First-principles data

According to r2SCAN, rhombohedral In5Al2P4As3 [R3m, no. 160] has a heat of formation of -0.44 eV/atom. At the LDA level, rhombohedral TiCl3 [R-3, no. 148] (at a pressure of 3 GPa) shows an electronic density of states near the Fermi level (within about 0.2 eV) of 0.600 states/eV per atom, a spin polarization P close to the Fermi level of 84.32 % and a highest spin magnetic moment among all atomic sites of 0.951 μ_B. At the SevenNet-l3i5 (machine-learned potential) level, tetragonal Rb2AgF5 [P4/mmm, no. 123] shows a mean atomic volume of 21.1 Å³ per atom. At the HSE06 level, CuAl2-type FeGe2 shows a theoretical energy band gap of 0.00 eV. In the lab, it shows a band gap of 0 eV (metallic, no gap). At the WC level, trigonal Hf2Zr2CN3 [P-3m1, no. 164] shows an electronic density of states near the Fermi level (within about 0.2 eV) of 0.264 states/eV per atom. According to PBEsol, orthorhombic Ba2CaS3 [Immm, no. 71] has a K_0 of 49 GPa. At the r2SCAN level, tetragonal CaCrMnP2 [I-4m2, no. 119] (remark: doubtful: it relaxed to a cell whose proportions differ from the given one's by over 8%) shows a mean atomic volume of 16.6 Å³ per atom. According to PET-OMAD-S (machine-learned potential), CuIn2 [Fm-3m] has a polycrystalline P-wave velocity of 3.571 km/s, an isotropic aggregate V_S of 1.817 km/s and a θ_D^el of 222.1 K. According to PET-OMAD-S (machine-learned potential), rhombohedral RbAsTe2 [R3m, no. 160] has a frequency of the lowest Γ-point optical mode (negative values denote imaginary frequencies) of 49.08 cm^-1. At the r2SCAN level, rhombohedral BaSnO3 [R-3c, no. 167] (using the PbSnO3 cell parameters) (remark: doubtful: this method may have relaxed the cell to another structure than the given one) shows a frequency of the lowest Γ-point optical mode (negative values denote imaginary frequencies) of 143.7 cm^-1. At the GFN1-xTB (tight binding) level, B3N2As [I-4m2] shows a mean atomic volume of 8.2 Å³ per atom. According to HSE06, trigonal Pt2Al3 [P-3m1, no. 164] has a theoretical energy band gap of 0.00 eV. At the PBEsol level, LaAuGe2 [R-3m] (remark: without LO-TO splitting) shows a highest optical phonon frequency at Γ of 187 cm^-1. At the PBEsol+DMFT level, CaMnS2O8 [C2/m] shows a maximum PM-phase persistent d-shell moment of 4.871 μ_B and a max. instantaneous d moment of 4.884 μ_B. At the DD-RSH-CAM level, monoclinic MgCd5S6 [Cm, no. 8] (-3.6% (010) biaxial strain, out-of-plane dimension fixed) shows a theoretical lowest direct band-gap energy E_dir of 3.188 eV. According to HSE06, monoclinic Rb2WO2F4 [C2/m, no. 12] has a theoretical lowest direct band-gap energy E_dir of 4.271 eV. At the HSE06 level, tetragonal SrNiRuGe2 [I-4m2, no. 119] (+3% (001) biaxial strain, out-of-plane dimension fixed) shows a frequency of the lowest Γ-point optical mode (negative values denote imaginary frequencies) of 114.9 cm^-1. According to PBEsol, ScNbO4 [F-43m] (on the lattice of AlNbO4) has an ε(0) of 5.6. According to DD-RSH-CAM, orthorhombic SrZn2O3 [Immm, no. 71] has a theoretical energy band gap of 4.51 eV. According to PET-MAD-S 1.6 (machine-learned potential), cubic Cs2SrSnCl6 [Fm-3m, no. 225] (remark: without LO-TO splitting) has a highest optical phonon frequency at Γ of 262 cm^-1. According to LDA, rhombohedral HgBe4STe4 [R3m, no. 160] (remark: doubtful: it includes the strain energy of another functional's geometry) has a heat of formation of -0.32 eV/atom. According to SCAN+rVV10, tetragonal MgAu2Al [P4/mmm, no. 123] has an electronic density of states near the Fermi level (within about 0.2 eV) of 0.243 states/eV per atom and a Fermi velocity averaged over the Fermi surface of 11.73 10⁵ m/s. At the PET-OMat-S (machine-learned potential) level, moganite (SiO2) [C2/c] (-1.5% biaxial strain in the (100) plane) shows a mean atomic volume of 13.3 Å³ per atom. When unstrained SiO2 (C2/c) is measured, the volume is 12.67 Å³/atom (298 K, diffraction). At the MACE-MPA-0 (machine-learned potential) level, hexagonal LaPtSb [P63mc, no. 186] shows a heat of formation of -1.20 eV/atom. At the MS1 level, monoclinic Li2CdSiSe3Te [Cm, no. 8] shows a heat of formation of -0.79 eV/atom. At the r2SCAN+D3(BJ)-ATM level, chalcopyrite MgSiAs2 (at a pressure of 0.5 GPa) (remark: without LO-TO splitting) shows a highest optical phonon frequency at Γ of 401 cm^-1. According to r2SCAN, Cd2SSe [I41/amd] (+1.5% biaxial strain in the (001) plane) (remark: without LO-TO splitting) has a highest optical phonon frequency at Γ of 252 cm^-1. According to HISS+SOC, rhombohedral ordered Mg0.75Zn0.25S [R-3m, no. 166] (using the Mg3ZnSe4 cell parameters) has a theoretical energy band gap of 3.00 eV. According to SOGGA11, monoclinic ordered In2Se2.5S0.5 [Cm, no. 8] (+1.2% uniaxial deformation along [010]) has a theoretical energy band gap of 0.90 eV. According to r2SCAN, C54 RuAl2 has a theoretical energy band gap of 0.17 eV. Experimentally, RuAl2 (Fddd) has a band gap of 0.3 eV (polycrystal, 95% dense, Arrhenius fit of resistivity above 500 K). At the CAM-B3LYP level, zinc-blende BeSe [F-43m] (+2.4% biaxial strain in the (111) plane) shows a theoretical energy band gap of 6.40 eV. Experiment gives unstrained BeSe (F-43m) a band gap of 4.2 eV. According to r2SCAN, monoclinic Au4AgIn [C2/m, no. 12] (-0.8% uniaxial deformation along [001]) has a frequency of the lowest Γ-point optical mode (negative values denote imaginary frequencies) of 40.49 cm^-1.